Computed values

Task: estimate the r2SCAN result for Ag2Cl6NaSc in R-3, rhombohedral (uniaxial strain ∥ [1-100]: +2%).
Answer: cell parameter a 6.933 Å, lattice parameter c 17.60 Å, calculated density 3.422 g/cm^3, ⟨dNN⟩ 2.551 Å, shortest Sc nearest-neighbour distance 2.497 Å and distance from scandium to the furthest atom in its first coordination sphere 2.503 Å

Q: What does r2SCAN give for ε-Ag3Sn?
A: The cell parameter a is 4.821 Å, the b lattice parameter is 6.005 Å, the lattice parameter c is 5.203 Å, the calculated density is 9.753 g/cm^3, the ⟨dNN⟩ is 2.955 Å and the shortest Ag nearest-neighbour distance is 2.948 Å.
As measured, it has a = 4.78, b = 5.968, c = 5.184 Å (diffraction, on the paper's own axes) and a density of 9.83 g/cm³ (aged filings).

Q: What does r2SCAN give for Ba2CaO6W in C2/m, monoclinic?
A: The cell parameter a is 10.28 Å, the b lattice parameter is 5.933 Å, the lattice parameter c is 5.962 Å, the calculated density is 6.655 g/cm^3, the ⟨dNN⟩ is 2.131 Å and the β angle of the conventional unit cell is 125.3 °.

Task: estimate the r2SCAN result for CaNbO3 in R3c, rhombohedral.
Answer: cell parameter a 5.602 Å, lattice parameter c 13.69 Å, calculated density 4.847 g/cm^3 and ⟨dNN⟩ 2.092 Å

Task: estimate the r2SCAN result for CN2Ti6Zr3 in C2/m, monoclinic (+1.6% equibiaxial strain in (001)).
Answer: cell parameter a 7.833 Å, b lattice parameter 8.710 Å, lattice parameter c 5.547 Å, calculated density 5.287 g/cm^3, ⟨dNN⟩ 2.136 Å and shortest C nearest-neighbour distance 2.089 Å

Task: estimate the HSE06 result for ordered K0.5Na0.5InI2 in P2/m, monoclinic.
Answer: cell parameter a 8.503 Å, b lattice parameter 4.901 Å, lattice parameter c 8.569 Å, calculated density 3.936 g/cm^3, ⟨dNN⟩ 3.422 Å and β angle of the conventional unit cell 109.2 °

Task: estimate the HSE06 result for AgLiS in Cmme, orthorhombic.
Answer: cell parameter a 6.012 Å, b lattice parameter 6.459 Å, lattice parameter c 5.972 Å, calculated density 4.207 g/cm^3 and ⟨dNN⟩ 2.421 Å

Q: What does r2SCAN give for Ca2LaMg3 in P4/mmm, tetragonal?
A: The cell parameter a is 3.880 Å, the lattice parameter c is 12.55 Å, the calculated density is 2.566 g/cm^3 and the ⟨dNN⟩ is 3.440 Å.

Task: estimate the r2SCAN result for BCoNi in Fmmm, orthorhombic.
Answer: cell parameter a 4.183 Å, b lattice parameter 6.941 Å, lattice parameter c 7.094 Å, calculated density 8.283 g/cm^3, ⟨dNN⟩ 2.112 Å and average nearest-neighbor distance around Ni (CN = 15) 2.450 Å

Q: What does r2SCAN give for Co2Mo in Immm, orthorhombic (+3% equibiaxial strain in (001))?
A: The cell parameter a is 2.674 Å, the b lattice parameter is 3.768 Å, the lattice parameter c is 7.625 Å, the calculated density is 9.244 g/cm^3, the ⟨dNN⟩ is 2.512 Å and the shortest Co nearest-neighbour distance is 2.512 Å.

Task: estimate the r2SCAN result for Br5CdClRbY in P1, triclinic (uniaxial strain ∥ [001]: +1%).
Answer: cell parameter a 7.097 Å, b lattice parameter 7.128 Å, lattice parameter c 7.584 Å, calculated density 3.573 g/cm^3, ⟨dNN⟩ 2.793 Å and shortest Y nearest-neighbour distance 2.631 Å

Task: estimate the r2SCAN result for TiAs in P63/mmc (+1.5% uniaxial strain along [11-20]).
Answer: cell parameter a 3.646 Å, lattice parameter c 11.98 Å, calculated density 5.863 g/cm^3, ⟨dNN⟩ 2.558 Å, shortest Ti nearest-neighbour distance 2.532 Å and distance from titanium to the furthest atom in its first coordination sphere 2.648 Å
Measurements on unstrained TiAs (P63/mmc) find a = 3.64, c = 12.06 Å (powder).